{"compound": "Ba2FeTaO6", "space_group": "P4/mmm", "method": "LDA", "formation enthalpy [eV per atom]": -3.16}
{"compound": "ordered AlP0.875As0.125", "space_group": "R3, No. 146", "method": "GFN1-xTB (tight binding)", "Voigt–Reuss–Hill shear modulus [GPa]": 35.95, "Young's modulus (Voigt–Reuss–Hill average) [GPa]": 91.21, "elastic stiffness c11 [GPa]": 112.3, "elastic stiffness c12 [GPa]": 38.91, "elastic stiffness c13 [GPa]": 43.78, "elastic stiffness c33 [GPa]": 113.8}
{"compound": "Au2In3Sn intermetallic", "space_group": "R3m, No. 160", "system": "+1.5% uniaxial strain along [1-100]", "method": "WC", "N(E) within ~0.2 eV of E_F [states/eV per atom]": 0.357}
{"compound": "GeSi3", "space_group": "P3m1", "method": "HSE", "computed VBM–CBM gap [eV]": 0.93}
{"compound": "yttrium indium nitride (YInN2)", "space_group": "P3m1, No. 156", "method": "GGA-PBEsol", "mass density [g/cc]": 7.176, "average distance from each atom to its closest neighbor [Å]": 2.371, "unit cell dimension a [Å]": 3.394, "cell length c [Å]": 16.12, "mean In-site bond distance (CN = 6) [Å]": 2.366}
{"compound": "cesium strontium bromide", "space_group": "Pnma, No. 62", "system": "-0.75% uniaxial strain along [010]", "method": "GGA-PBEsol", "strain-induced change in total energy [meV atom⁻¹]": 0.234, "tension-positive uniaxial stress [GPa]": -0.202}
{"compound": "cubic perovskite cesium lead iodide", "method": "r²SCAN", "volume per atom [Å3/atom]": 51.2, "experimental value": "CsPbI3 (Pnma): volume 44.39 Å³/atom (293 K, diffraction)"}
{"compound": "ordered Cd0.5Zn0.5Te", "space_group": "Pmm2, No. 25", "system": "+1.5% biaxial strain in the (001) plane", "method": "GGA-PBE", "longest Te–neighbour distance in the first coordination sphere [Å]": 2.857, "out-of-plane strain normal to (001) [%]": -1.762}